First-principles data

Calculations on tristrontium silicate (space group I4/mcm) with r²SCAN yield an atomic volume of 14.2 Å3/atom. When Sr3SiO5 (P4/ncc) is measured, the volume is 14.44 Å³/atom (diffraction).
With r²SCAN, we obtain for Ga2CaGeN4 (space group I-42m) an atomic volume of 12.5 Å3/atom.
With r²SCAN+rVV10, we obtain for V2CrTe4 (space group Cm) an atomic volume of 24.3 Å3/atom.
Calculations on ordered CdTe0.25Se0.25S0.5 (space group I-42m) with r²SCAN+rVV10 yield an atomic volume of 28.1 Å3/atom.
With r²SCAN, we obtain for SnZnCa (space group P63mc) an atomic volume of 23.6 Å3/atom. In the lab, it shows a volume of 23.86 Å³/atom (diffraction).
Calculations on Sb3O4F (space group P2/c) with r²SCAN+rVV10 yield an atomic volume of 15.9 Å3/atom.
With r²SCAN, we obtain for Ga8Ag3Er3 (space group Immm) an atomic volume of 18.4 Å3/atom.
With r²SCAN, we obtain for Bi2MnEr6 (space group P-62m) an atomic volume of 27.8 Å3/atom.
Calculations on GaTmS3 (space group Ama2) with r²SCAN+rVV10 yield an atomic volume of 24.6 Å3/atom.
With r²SCAN+rVV10, we obtain for Ca3BO3As (space group P63/mmc) an atomic volume of 16.7 Å3/atom.
With r²SCAN, we obtain for GaCo3 (space group P63/mmc) an atomic volume of 11.4 Å3/atom.
With r²SCAN+rVV10, we obtain for InGa3O6 (space group Cm) an atomic volume of 11.4 Å3/atom.